Calculated properties

| Compound | Symmetry | Case | Theory | Remark | Result | experiment |
|---|---|---|---|---|---|---|
| LiH2N | P-421m | - | HSE06+D3(BJ) | - | computed band gap 5.33 eV | - |
| HfZrSn2S8 | I-4m2 | - | MACE-MPA-0 (machine-learned potential) | - | energy of formation -0.76 eV per atom | - |
| CrB-type TaB | - | - | PBEsol | - | density of states within about 0.2 eV of the Fermi level 0.210 states/eV per atom; mean Fermi velocity 6.586 10⁵ m/s; Drude plasma energy (mean over directions) 5.130 eV; resistivity times mean free path, ρλ (mean over directions) 14.00 10⁻¹⁶ Ω m² | - |
| cubic In1 Ir7 | Fm-3m | - | TM | - | volume 14.6 Å³ per atom | - |
| Nb6TiPt | Pm-3 | - | r2SCAN | - | computed band gap 0.00 eV | - |
| rhombohedral Al2 Co3 Mo3 | R32 | 4 GPa | SG4 | - | volume 12.9 Å³ per atom | - |
| tetragonal La2 Mg1 O6 Si1 | I4/m | +2.4% biaxial strain parallel to (001), zero out-of-plane strain | r2SCAN+D3(BJ)-ATM | - | computed smallest direct gap 4.206 eV | - |
| hexagonal Pt3 Si2 Zr1 | P6/mmm | - | HISS | - | volume 15.9 Å³ per atom | - |
| YMnSi | P4/nmm | - | rVV10 | - | net moment 0.59 μB per atom | - |
| cubic Al1 Co3 | Fm-3m | - | r2SCAN+rVV10 | - | volume 11.2 Å³ per atom | - |
| orthorhombic Bi1 O3 Sb1 | Pna2_1 | - | HSE06 | - | computed band gap 3.41 eV | - |
| tetragonal Al2 Ga1 N3 | P4/nmm | - | DD-r2SCANH | - | computed band gap 4.30 eV | Al2 Ga1 N3 (alloy, P63mc): band gap = 4.87 eV (film, optical transmittance and reflectance) |
| PbCd2SeS2 | Cm | - | PET-OMAD-S (machine-learned potential) | - | volume 28.7 Å³ per atom | - |
| TaRhAu2 | P4/mmm | - | PBEsol | - | resistivity times mean free path, ρλ (mean over directions) 9.245 10⁻¹⁶ Ω m²; resistivity times mean free path, ρλ (in the basal plane) 9.864 10⁻¹⁶ Ω m²; resistivity times mean free path, ρλ (along c) 8.216 10⁻¹⁶ Ω m²; Poisson's ratio (Hill average) 0.393; longitudinal speed of sound in a polycrystal 4.142 km/s; transverse speed of sound in a polycrystal 1.740 km/s | - |
| monoclinic Ag2 Ge1 Hg1 S1 Se3 | Cm | - | PBEsol | doubtful: the gap is so narrow that the bands may be crossed or inverted | computed band gap 0.02 eV | - |
| orthorhombic Ag4 Au3 | Immm | uniaxial strain ε = +2.4% along [010] | EAM (force field) | - | lowest optical phonon at the zone centre (negative if imaginary) 31.71 cm⁻¹ | - |
| Ti3TaCN3 | P4/mmm | - | SevenNet-l3i5 (machine-learned potential) | - | volume 10.1 Å³ per atom | - |
| orthorhombic F7 K1 Lu1 Y1 | Amm2 | - | PBEsol | - | mean electron mass 0.58 electron masses | - |
| tetragonal ordered LiAl0.5In0.5Se2 | I-4 | - | PET-OMAD-S (machine-learned potential) | - | elastic constant C44 21.65 GPa; Poisson's ratio (Hill average) 0.317; longitudinal speed of sound in a polycrystal 3.704 km/s; transverse speed of sound in a polycrystal 1.917 km/s; elastic Debye temperature 220.5 K | - |
| Sr3BN3 | P4/mmm | - | PET-MAD-S 1.6 (machine-learned potential) | - | volume 17.6 Å³ per atom | - |
| CuPt-type In0.5Al0.5P | - | 3 GPa | LDA | - | computed smallest direct gap 1.587 eV | In0.5Al0.5P (alloy, F-43m): smallest direct gap = 2.69 eV (film, 5 K) |
| tetragonal ordered Zr0.75Ti0.25TaSi | I4mm | - | r2SCAN | - | volume 17.8 Å³ per atom | - |
| tetragonal Ag1 Al1 Se8 Tl4 | P-42m | - | SevenNet-l3i5 (machine-learned potential) | - | elastic constant C44 9.52 GPa; Poisson's ratio (Hill average) 0.336; longitudinal speed of sound in a polycrystal 2.208 km/s; transverse speed of sound in a polycrystal 1.097 km/s; elastic Debye temperature 116.4 K | - |
| PtBr3I | C2/m | - | rVV10 | doubtful: the gap is so narrow that the bands may be inverted | hole mass (harmonic mean over directions) 0.756 m_e | - |